Calculated properties

We ran r²SCAN on BiO2 (C2/c) and found that its computed minimum direct energy gap is 1.74 eV. Measurements on it find a band gap of 2.0 eV (powder).